When monoclinic ZrO2 [P21/c] is calculated with PET-OMAD-S (machine-learned potential) (remark: without LO-TO splitting), the maximum zone-center phonon frequency (no LO-TO splitting) is 725 cm^-1. Experimentally, ZrO2 (P21/c) has a highest zone-centre phonon of 757 cm⁻¹ (monoclinic, highest Raman-active mode, Raman spectroscopy). When rocksalt NaF is calculated with DFT (PBEsol) (remark: without LO-TO splitting), the maximum zone-center phonon frequency (no LO-TO splitting) is 243 cm^-1. Experimentally, NaF (Fm-3m) has a highest zone-centre phonon of 250.5 cm⁻¹. We ran PET-OMat-S (machine-learned potential) on WMoIrCu [Pmm2] (remark: without LO-TO splitting) and found that its maximum zone-center phonon frequency (no LO-TO splitting) is 235 cm^-1. We ran AM05 on intermetallic LiAg7 [No. 225] (remark: without LO-TO splitting) and found that its maximum zone-center phonon frequency (no LO-TO splitting) is 302 cm^-1. We ran DFT (PBEsol) on NaCl-type CsF ((001) in-plane biaxial strain of -3%) (remark: without LO-TO splitting) and found that its maximum zone-center phonon frequency (no LO-TO splitting) is 156 cm^-1. In experiments on CsF (Fm-3m), the highest zone-centre phonon is 127 cm⁻¹ (film, far-infrared transmission). When breithauptite (NiSb) (uniaxially strained by +3% along [0001]) is calculated with DFT (PBEsol) (remark: without LO-TO splitting), the maximum zone-center phonon frequency (no LO-TO splitting) is 234 cm^-1. When Cs2NaSbCl6 double perovskite is calculated with DFT (PBEsol) (remark: without LO-TO splitting), the maximum zone-center phonon frequency (no LO-TO splitting) is 275 cm^-1. When the titanium molybdenum nitride TiMoN [No. 109] is calculated with DFT (r2SCAN) (remark: without LO-TO splitting), the maximum zone-center phonon frequency (no LO-TO splitting) is 614 cm^-1. When B2NP [No. 38] is calculated with PET-MAD-S 1.6+D3(BJ) (machine-learned potential) (remark: without LO-TO splitting), the maximum zone-center phonon frequency (no LO-TO splitting) is 1415 cm^-1. We ran DFT (PBEsol) on InAl3As4 [P-43m] (remark: without LO-TO splitting) and found that its maximum zone-center phonon frequency (no LO-TO splitting) is 360 cm^-1. We ran DFT (PBEsol) on the sodium iodide NaI [No. 225] (1 GPa) (remark: without LO-TO splitting) and found that its maximum zone-center phonon frequency (no LO-TO splitting) is 139 cm^-1. In the lab, NaI (Fm-3m) shows a highest zone-centre phonon of 115 cm⁻¹ (film, far-infrared transmission). We ran SevenNet-0 (machine-learned potential) on δ′-NbN (ε_biax = +2% in the (0001) plane, all other strains zero) (remark: without LO-TO splitting) and found that its maximum zone-center phonon frequency (no LO-TO splitting) is 445 cm^-1. We ran GFN1-xTB (tight binding) on the indium gallium nitride In2GaN3 [No. 164] ((0001) in-plane biaxial strain of +1%) (remark: without LO-TO splitting) and found that its maximum zone-center phonon frequency (no LO-TO splitting) is 352 cm^-1. We ran PET-OMat-S (machine-learned potential) on intermetallic LaZn [No. 221] (remark: without LO-TO splitting) and found that its maximum zone-center phonon frequency (no LO-TO splitting) is 113 cm^-1. We ran PET-OMAD-S (machine-learned potential) on the hafnium niobium nitride HfNbN2 [No. 187] (remark: without LO-TO splitting) and found that its maximum zone-center phonon frequency (no LO-TO splitting) is 621 cm^-1. When LuNi2B2C [I4/mmm] is calculated with PET-OMAD-S (machine-learned potential) (remark: without LO-TO splitting), the maximum zone-center phonon frequency (no LO-TO splitting) is 1305 cm^-1. We ran rev-vdW-DF2 on L12 YIn3 (remark: without LO-TO splitting) and found that its maximum zone-center phonon frequency (no LO-TO splitting) is 163 cm^-1. We ran DFT (PBEsol) on TaSiC2 [No. 156] (remark: without LO-TO splitting) and found that its maximum zone-center phonon frequency (no LO-TO splitting) is 819 cm^-1. We ran DFT (PBEsol) on the tungsten vanadium silicide WVSi4 [No. 123] (remark: without LO-TO splitting) and found that its maximum zone-center phonon frequency (no LO-TO splitting) is 435 cm^-1. We ran DFT (r2SCAN) on NbMo3 [P2/m] (remark: without LO-TO splitting) and found that its maximum zone-center phonon frequency (no LO-TO splitting) is 260 cm^-1. We ran DFT (r2SCAN) on intermetallic Mo3Ag [No. 221] (remark: without LO-TO splitting) and found that its maximum zone-center phonon frequency (no LO-TO splitting) is 236 cm^-1. We ran DFT (PBEsol) on the scandium aluminum nitride ScAlN2 [No. 156] (remark: without LO-TO splitting) and found that its maximum zone-center phonon frequency (no LO-TO splitting) is 662 cm^-1. When InGaAl2N4 [P-42m] is calculated with DFT (PBEsol) (remark: without LO-TO splitting), the maximum zone-center phonon frequency (no LO-TO splitting) is 667 cm^-1. We ran DFT (r2SCAN) on AlB2-type NbB2 [P6/mmm] (+1% uniaxial strain along [11-20]) (remark: without LO-TO splitting) and found that its maximum zone-center phonon frequency (no LO-TO splitting) is 792 cm^-1. When Cd3STe2 [No. 119] is calculated with DFT (PBEsol) (remark: without LO-TO splitting), the maximum zone-center phonon frequency (no LO-TO splitting) is 235 cm^-1. When hieratite (K2SiF6) (12 GPa) is calculated with DFT (PBEsol) (remark: without LO-TO splitting), the maximum zone-center phonon frequency (no LO-TO splitting) is 762 cm^-1. In experiments on K2SiF6 (cubic, Fm-3m) at ambient pressure, the highest zone-centre phonon is 722 cm⁻¹ (powder, infrared and INS). We ran PET-MAD-S 1.6 (machine-learned potential) on cassiterite (SnO2) (uniaxially strained by +1% along [001]) (remark: without LO-TO splitting) and found that its maximum zone-center phonon frequency (no LO-TO splitting) is 758 cm^-1. In experiments on unstrained SnO2 (rutile, P42/mnm), the highest zone-centre phonon is 777 cm⁻¹ (single crystal, B2g mode). We ran DFT (PBEsol) on HfVB2 [P4/mmm] (remark: without LO-TO splitting) and found that its maximum zone-center phonon frequency (no LO-TO splitting) is 730 cm^-1. When antifluorite Na2Se is calculated with PET-OMAD-S (machine-learned potential) (remark: without LO-TO splitting), the maximum zone-center phonon frequency (no LO-TO splitting) is 173 cm^-1. When B1 BaO is calculated with PET-OMAD-S (machine-learned potential) (remark: without LO-TO splitting), the maximum zone-center phonon frequency (no LO-TO splitting) is 85 cm^-1. In the lab, it shows a highest zone-centre phonon of 146 cm⁻¹ (infrared TO mode). When NbMoSiC [No. 187] is calculated with SevenNet-0 (machine-learned potential) (remark: without LO-TO splitting), the maximum zone-center phonon frequency (no LO-TO splitting) is 526 cm^-1. When the gallium aluminum oxide GaAlO3 [No. 160] is calculated with rev-vdW-DF2 (remark: without LO-TO splitting), the maximum zone-center phonon frequency (no LO-TO splitting) is 716 cm^-1.